PBEsol run on Ca2InTaO6 (P21/c, no. 14) finished: cell volume per atom = 12.4 Å^3/atom
r2SCAN+rVV10 run on Rb2PuSe3 (C2/m, no. 12) finished: cell volume per atom = 33.0 Å^3/atom
r2SCAN+D4 run on C2Cl4F2 (Pnma, no. 62) finished: cell volume per atom = 20.9 Å^3/atom
r2SCAN run on YSbO4 (P4/nbm) finished: cell volume per atom = 12.4 Å^3/atom
HSE06 run on CaTeO3 (calcium tellurite) (P21, no. 4) finished: cell volume per atom = 17.7 Å^3/atom [lab value: volume 17.48 Å³/atom (diffraction)]
r2SCAN run on La5S7 (C2/m, no. 12) finished: cell volume per atom = 27.1 Å^3/atom
r2SCAN run on Y3MgAl (P42nm, no. 102) finished: cell volume per atom = 27.8 Å^3/atom
r2SCAN run on ZnBe3Te4 (R3m, no. 160) finished: cell volume per atom = 24.1 Å^3/atom
optB86b-vdW run on CdI2-type iridium ditelluride finished: cell volume per atom = 24.5 Å^3/atom [lab value: IrTe2 (C2): volume 23.77 Å³/atom (100 K, diffraction)]
r2SCAN+rVV10 run on WC-type ZrSe (P-6m2, no. 187) finished: cell volume per atom = 19.9 Å^3/atom
r2SCAN run on Pt3AuB (P-62m, no. 189) finished: cell volume per atom = 14.3 Å^3/atom
r2SCAN run on Ag2HgGeO4 (Fmm2, no. 42) finished: cell volume per atom = 15.2 Å^3/atom
HSE06 run on Na3PaO4 (I4/mmm, no. 139) finished: cell volume per atom = 13.7 Å^3/atom
r2SCAN run on MgAl2SiN4 (Pmn21, no. 31) finished: cell volume per atom = 10.5 Å^3/atom
r2SCAN run on La3Tl (Pm-3m, no. 221) finished: cell volume per atom = 32.7 Å^3/atom [lab value: volume 33.75 Å³/atom (diffraction)]
r2SCANh run on Ba3Mo2O7 (I4/mmm, no. 139) finished: cell volume per atom = 14.8 Å^3/atom